Simulation summary

Within revTPSS, cubic KI in No. 225 is found to have a unit-cell edge length a of 7.163 Å. Measurements on it find a = 7.07 Å.

Within vdW-DF2, γ-Ni₃₁Si₁₂ is found to have a unit-cell edge length a of 6.823 Å and a c-axis length of 12.646 Å. Measurements on it find a = 6.671, c = 12.288 Å (hexagonal, X-ray diffraction).

Within DFT-r2SCAN, orthorhombic MoBr₃ in No. 59 is found to have a unit-cell edge length a of 6.194 Å, a lattice constant b of 11.839 Å and a c-axis length of 6.838 Å. As measured, MoBr3 (Pmmn) has a = 6.077, b = 11.442, c = 6.605 Å (X-ray diffraction, on the paper's own axes).

Within DFT-PBE, tetragonal Nd₄InSbS₉ in No. 96 is found to have a unit-cell edge length a of 10.243 Å and a c-axis length of 28.095 Å. Experiment gives it a = 10.072, c = 27.829 Å (293 K, diffraction).

Within DFT-HSE06, alpha-BeSO₄ is found to have a unit-cell edge length a of 4.569 Å and a c-axis length of 6.915 Å. Experimentally, it has a = 4.49, c = 6.9 Å (diffraction).

orthorhombic Ag₂VI₃O₁₁ in No. 61 was studied in PBE+D3, where its unit-cell edge length a equals 7.105 Å, its lattice constant b equals 34.990 Å and its c-axis length equals 7.825 Å.

Within optB88-vdW, hexagonal Zr₅Ge₃ in No. 193 is found to have a unit-cell edge length a of 8.090 Å and a c-axis length of 5.614 Å. In experiments on it, a = 7.99, c = 5.59 Å (D8_8).

monoclinic Rb₅Li₆B₁₁O₂₂ in No. 5 was studied in AM05, where its unit-cell edge length a equals 11.771 Å, its lattice constant b equals 7.165 Å, its c-axis length equals 13.933 Å and its angle between the a and c axes equals 107.93 °.

D-type Er₂S₃ was studied in DFT-PBE, where its unit-cell edge length a equals 10.112 Å, its c-axis length equals 17.551 Å and its angle between the a and c axes equals 98.62 °.

spinel CdCr₂Se₄ in No. 227 was studied in DFT-PBE, where its unit-cell edge length a equals 10.858 Å. In experiments on CdCr2Se4 (Fd-3m), a = 10.721 Å (spinel).

Within LAK, hexagonal Sc₅Pb₃ in No. 193 is found to have a unit-cell edge length a of 8.620 Å and a c-axis length of 6.263 Å. In experiments on Sc5Pb3 (P63/mcm), a = 8.467, c = 6.158 Å (diffraction).

PrAs in Fm-3m was studied in r2SCANh, where its unit-cell edge length a equals 6.093 Å. Measurements on it find a = 6.01 Å (NaCl type, 298 K).

Within SCAN, trigonal Ba₅Ta₄O₁₅ in No. 164 is found to have a unit-cell edge length a of 5.787 Å and a c-axis length of 11.821 Å. In experiments on Ba5Ta4O15 (P-3m1), a = 5.79, c = 11.802 Å (powder XRD).

Within BEEF-vdW, L10 MnPt is found to have a unit-cell edge length a of 2.852 Å and a c-axis length of 3.716 Å. In the lab, MnPt (P4/mmm) shows a = 2.83, c = 3.66 Å (diffraction).

Within vdW-DF3-opt2, orthorhombic LaScO3 in Pnma is found to have a unit-cell edge length a of 5.786 Å, a lattice constant b of 8.071 Å and a c-axis length of 5.665 Å. In the lab, LaScO3 (Pnma) shows a = 5.791, b = 8.095, c = 5.68 Å (diffraction, on the paper's own axes).

Within MS2, AlB2-type CrB₂ in No. 191 is found to have a unit-cell edge length a of 2.948 Å and a c-axis length of 3.079 Å. In the lab, it shows a = 2.971, c = 3.068 Å (powder, 300 K, X-ray diffraction).